Formula & Space group & System & Theory & Remark & Cell volume per atom [Å3/atom] & experiment \\
\hline
Fe2CoPtNi2 & P4mm & -2.4% biaxial strain in the (110) plane & PET-OMat-S (machine-learned potential) & - & 11.8 & - \\
BaAgGa₃ & Fmm2 & - & HSE & - & 23.3 & - \\
InGaPSb & R3m & uniaxial strain ∥ [0001]: +2.4% & optB88-vdW & - & 29.2 & - \\
Y₂CoCuC & P4/mmm & - & r²SCAN & - & 17.4 & - \\
Mg4Cu4SnSb3 & P-43m & - & GGA-PBEsol & - & 19.5 & - \\
TaW3C2N2 & P3m1 & - & GGA-PBEsol & - & 10.3 & - \\
TiMoPtNi & Pmmm & - & SCAN & - & 13.8 & - \\
KGaO₂ (potassium metagallate) & P6₃/mmc & - & r²SCAN & - & 12.0 & KGaO2 (Pbca): volume = 15.07 Å³/atom (diffraction) \\
Ga₄NP₃ & Amm2 & - & PET-MAD-S 1.6 (machine-learned potential) & - & 17.8 & - \\
CsAgMgTe2 & I-4m2 & - & PBEsol+D3(BJ)-ATM & - & 30.1 & - \\
Mg6SiSn & Amm2 & - & HISS & - & 21.4 & - \\
Ba2CuIrGe6 & Amm2 & - & HSE & - & 21.3 & - \\
PSF₃ (trifluorophosphine sulfide) & Pmn2₁ & at p = 0.5 GPa & r2SCAN+D3(BJ) & doubtful: two programs disagree under rVV10 & 17.4 & - \\
Zr₃NbN₂ & Amm2 & - & PET-MAD-S 1.6 (machine-learned potential) & - & 15.4 & - \\
CoIr₂ & P3̄m1 & - & optB86b-vdW & - & 13.3 & - \\
Sr₂Cd₄AlInSi₂ & C2 & at p = 1 GPa & OFR2 & - & 22.9 & - \\